HSE06 fit to orders, Monte Carlo gives SnV3O8 in P1 a Curie temperature T_C from exchange parameters fitted to HSE06 energies of magnetic configurations of 64 K. HSE06 fit to orders, Monte Carlo predicts that VOF in Pmn21 (couplings: orders-hse06, transition: Curie, tesla: 5) has a Curie temperature T_C from exchange parameters fitted to HSE06 energies of magnetic configurations of 157 K. HSE06 fit to orders, Monte Carlo predicts that Fe3GaO6 in Pna21 (transition: Curie) has a Curie temperature T_C from exchange parameters fitted to HSE06 energies of magnetic configurations of 317 K. HSE06 fit to orders, Monte Carlo predicts that LaBiFe2O6 in R3 (transition: Curie) has a Curie temperature T_C from exchange parameters fitted to HSE06 energies of magnetic configurations of 558 K. HSE06 fit to orders, Monte Carlo gives CrV2O3F3 in Pmn21 (couplings: orders-hse06, transition: Curie, tesla: 5) a Curie temperature T_C from exchange parameters fitted to HSE06 energies of magnetic configurations of 136 K. HSE06 fit to orders, Monte Carlo predicts that AlVO3 in R3c has a Curie temperature T_C from exchange parameters fitted to HSE06 energies of magnetic configurations of 43 K. HSE06 fit to orders, Monte Carlo predicts that BiZnFe11O19 in P63mc (transition: Curie) has a Curie temperature T_C from exchange parameters fitted to HSE06 energies of magnetic configurations of 489 K. HSE06 fit to orders, Monte Carlo predicts that CrMoF6 in R-3 (transition: Curie) has a Curie temperature T_C from exchange parameters fitted to HSE06 energies of magnetic configurations of 35 K. HSE06 fit to orders, Monte Carlo gives KLiLa5MoTc4O18 in P1 (transition: Curie) a Curie temperature T_C from exchange parameters fitted to HSE06 energies of magnetic configurations of 548 K. HSE06 fit to orders, Monte Carlo predicts that Bi2NiMnO6 in C2/c has a Curie temperature T_C from exchange parameters fitted to HSE06 energies of magnetic configurations of 142 K. When Bi2NiMnO6 (double perovskite) is measured, the Curie temperature is 140 K (bulk, high-pressure phase). HSE06 fit to orders, Monte Carlo gives CrSeI in Pmmn (transition: Curie) a Curie temperature T_C from exchange parameters fitted to HSE06 energies of magnetic configurations of 173 K. HSE06 fit to orders, Monte Carlo predicts that V3O5F in Pmn21 has a Curie temperature T_C from exchange parameters fitted to HSE06 energies of magnetic configurations of 119 K. HSE06 fit to orders, Monte Carlo gives monoclinic BiMnO3 in C2/c (transition: Curie) a Curie temperature T_C from exchange parameters fitted to HSE06 energies of magnetic configurations of 348 K. Experiment gives it a Curie temperature of 100 K (roughly, by magnetometry, on a single crystal). HSE06 fit to orders, Monte Carlo gives thiospinel ZnCr2S4 a Curie temperature T_C from exchange parameters fitted to HSE06 energies of magnetic configurations of 49 K. HSE06 fit to orders, Monte Carlo predicts that Zn2V4O9 in P-1 has a Curie temperature T_C from exchange parameters fitted to HSE06 energies of magnetic configurations of 56 K. HSE06 fit to orders, Monte Carlo predicts that MnF4 in I41md (transition: Curie) has a Curie temperature T_C from exchange parameters fitted to HSE06 energies of magnetic configurations of 9 K.